Computed values

r²SCAN+rVV10 run on Cs2Ga6Ge3Te14 in P-3m1 finished: shear modulus = 13 GPa, Young's modulus = 34 GPa
r²SCAN+U+rVV10 run on V₂WO₇ in P2₁, no. 4 (remark: the magnetic order is undecided) finished: largest atomic moment = 0.91 μB, magnetisation = 0.22 T, lead of parallel spins over the best other order = 0.0 meV per magnetic atom
HSE06 run on As₂Se₃ in C2/m, no. 12 finished: calculated least direct gap = 1.14 eV [experimental value: As2Se3 (phase not stated): smallest direct gap 2.2 eV (single crystal, optical absorption and photoconduction)]
spin-polarised G0W0@HSE06 (with PBEsol+U's spin-orbit coupling added) run on FeV(BO₃)₂ in P2₁/c, no. 14 finished: splitting of the conduction edge between the spins by G0W0 from HSE06 with spin-orbit coupling = 0.00 eV, band gap by G0W0 from HSE06 with spin-orbit coupling = 3.40 eV, margin from the conduction edge up to the lowest empty d level by G0W0 from HSE06 with spin-orbit coupling = 0.00 eV
r2SCAN run on Ho₄Ga₂AlSi₂ in P6₃/mmc, no. 194 finished: volume = 23.4 Å³/atom
r²SCAN+rVV10 run on Ta₂WO₇ in Immm, no. 71 finished: largest atomic moment = 0.09 μB, magnetisation = 0.02 T, size of the spin polarisation at Fermi level = 77 %
r²SCAN+U run on Cs₂PbFeI₅F in Cm, no. 8 finished: volume = 39.2 Å³/atom
r²SCAN+rVV10 run on BeBrF (110) surface in Pbcm, no. 57 finished: ionization potential = 7.43 eV
r2SCAN run on HfTi2N4 in C2/m finished: calculated least direct gap = 1.18 eV
r²SCAN+DMFT at 600 K with a fixed double counting run on PrYCr4Si4 in P4/mmm, double counting: fixed, bands: r2scan, kelvin: 600 (remark: 4f levels left out) finished: magnetic ions' share of the states at the poorer edge of the gap by DMFT, taken as 0 if there is no gap or a wide band sets it = 0.00 %
PBEsol run on A15 Nb3Al in Pm-3n, (211) surface finished: surface energy = 2.22 J/m2
r²SCAN+rVV10 run on AgAu6Zn2Al in P4/mmm finished: bulk modulus = 146 GPa
r²SCAN+U run on Ni₂Rh₂O₅ in C2/m, no. 12 finished: largest atomic moment = 1.66 μB, magnetisation = 0.00 T, lead of parallel spins over the best other order = -30 meV per magnetic atom
PBEsol+DMFT at 600 K with a fixed double counting, paramagnetic run on ScTi₄Co₃Pd₁₂ in R3m, no. 160 finished: paramagnet's gap by DMFT = 0.0 eV, mass enhancement by DMFT = 1.90, electronic heat capacity coefficient γ by DMFT, per formula unit = 102.7 mJ/(mol K²), largest instantaneous local moment along one axis by DMFT = 1.63 μB, paramagnet's largest lasting local moment along one axis by DMFT = 0.73 μB
r2SCAN run on Ti₂W₈Mn₅ in P4₂/mnm, no. 136 (remark: the magnetic order is undecided) finished: largest atomic moment = 2.69 μB, magnetisation = 0.11 T, size of the spin polarisation at Fermi level = 27 %, lead of parallel spins over the best other order = -134 meV per magnetic atom
r2SCAN run on Sc3FeC4 in Immm, no spin finished: volume = 11.0 Å³/atom [experimental value: Sc3FeC4 (Immm): volume 11.16 Å³/atom (293 K, diffraction)]